According to PBEsol0, Ag2HgSnSTe3 [Cm, #8] (+1.6% biaxial strain in the (010) plane) has a computed smallest direct gap of 0.994 eV. At the MACE-MPA-0 (machine-learned potential) level, Mn4Fe8NiPt [C2] (remark: without LO-TO splitting) shows a highest Γ-point phonon frequency of 247 cm^-1. According to DFT-PBEsol, CTi2 [P-3m1, #164] has a cell volume per atom of 12.9 Å^3/atom. At the PET-MAD-S 1.6+D3(BJ) (machine-learned potential) level, Anh-B (Mg14Si5O24) (+1% biaxial strain in the (001) plane) shows a cell volume per atom of 9.8 Å^3/atom. When unstrained Mg14Si5O24 (Pbam) is measured, the volume is 9.72 Å³/atom (diffraction). At the SCAN+rVV10 level, LaNiAs2 [P4/nmm] (+2% biaxial strain in the (001) plane) shows a DOS within ~0.2 eV of E_F of 0.638 states/eV per atom. At the DD-RSH-CAM level, RbMnBi [P4/nmm, #129] shows a computed smallest direct gap of 1.042 eV and a largest local magnetic moment (spin contribution) of 4.595 μB. When it is measured, the ordered moment is 4.24 μB (for Mn, at 4.2 K, by neutron diffraction, on a powder). According to PET-OMat-S (machine-learned potential), Ti4TaSi5 [P4/mmm] (remark: without LO-TO splitting) has a highest Γ-point phonon frequency of 351 cm^-1. According to r2SCAN-L, inverse perovskite Ti3AlN (+1.2% uniaxial strain along [001]) has a cell volume per atom of 13.9 Å^3/atom. According to hybrid DFT (HSE06), double perovskite Ba2ZnUO6 has a computed E_g of 3.63 eV. According to optB88-vdW, Fe4NiGa2 [R-3m, #166] (-1.5% biaxial strain in the (0001) plane) has a DOS within ~0.2 eV of E_F of 0.428 states/eV per atom, an electron spin polarization in an energy window around E_F of 14.88 % and a largest local magnetic moment (spin contribution) of 2.159 μB. At the r2SCAN+D3(BJ) level, W2SSeTe2 [P3m1, #156] shows an arithmetic mean of the Voigt and Reuss shear moduli of 37.09 GPa, a polycrystalline Young's modulus (Hill) of 88.81 GPa, a single-crystal elastic constant C11 of 180.1 GPa, a single-crystal elastic constant C12 of 33.33 GPa and a single-crystal elastic constant C13 of 10.93 GPa. At the DD-r2SCANH level, Ba2ZnF6 [I4/mmm, #139] shows a computed E_g of 9.90 eV.